DFT results

EuMnO3 [Pnma] was studied in r²SCAN+U, where its log moment slope with log volume equals 0.18 and its hydrostatic bulk modulus equals 175 GPa. Experimentally, it has a bulk modulus of 170 GPa (orthorhombic perovskite, 300 K, synchrotron powder XRD in diamond anvil cell).

Li2MnPuSe4 [P2/m] was studied in DFT (r2SCAN), where its formation energy equals -1.37 eV per atom.

Ca₅ScAg₆ [Cmmm] was studied in DFT (r2SCAN), where its wavelength (dip in reflectance) equals 720 nm and its reflectance (dip in reflectance) equals 57 %.

Ag₂MgBr₄ [I-42m] was studied in r²SCAN+rVV10, where its mean Bader charge (Ag) equals 0.48 e, its mean Bader charge (Mg) equals 1.69 e and its mean Bader charge (Br) equals -0.66 e.

ordered Cu₃Ta₀.₅Nb₀.₅S₄ [P-4m2] was studied in r²SCAN with spin–orbit coupling, where its valence spin splitting equals 0.00 meV and its conduction spin splitting equals 0.00 meV.

Within DFT (r2SCAN), BaAu₂Ga₅ [C2/m] is found to have a colour CIELAB (L*) of 85, a colour CIELAB (a*) of 0.00, a colour CIELAB (b*) of -1 and a colour CIELAB (C*) of 1.

Within r²SCAN+U+rVV10, Rb₂WCl₆ [C2/m] is found to have a calculated band gap of 1.64 eV.

Within DFT (r2SCAN), RaGa₂GeS₆ [P1] is found to have an energy above hull of 0.0 meV/atom, a cohesive energy of 3.99 eV/atom, a density of 4.33 g/cm³ and a formation energy with spin-orbit coupling of -1.110 eV/atom.